RbLiMo3O10 (Pnma): theory against experiment

Volume
- calculated, r²SCAN: 14.89 Å³/atom
- lab: 14.59 Å³/atom (296 K, diffraction)